First-principles data

| compound | space group | case | lab value | theory | result |
|---|---|---|---|---|---|
| MgFeCr4O8 | Imm2, No. 44 | +1.5% [100] uniaxial strain, lateral dimensions fixed | - | GGA-PBEsol | largest local spin magnetic moment μ_spin 3.545 μB |
| Lu2Fe2O5 | Pbam, No. 55 | - | - | PBE+U | largest local spin magnetic moment μ_spin 3.690 μB |
| CaMn2Sb2 | P-3m1, No. 164 | (0001) plane strained biaxially by -0.8% | unstrained CaMn2Sb2 (trigonal CaAl2Si2-type, P-3m1): ordered moment = 2.8 μB (for Mn, neutron diffraction) | GGA-PBEsol | largest local spin magnetic moment μ_spin 3.630 μB; E_strained − E_unstrained 0.854 meV/atom; direction-averaged in-plane stress σ_ip (positive for tension) -0.579 GPa |
| TiHf2VO8 | P2, No. 3 | lattice fixed to that of TiHf2NbO8 | - | GGA-PBEsol | largest local spin magnetic moment μ_spin 0.953 μB |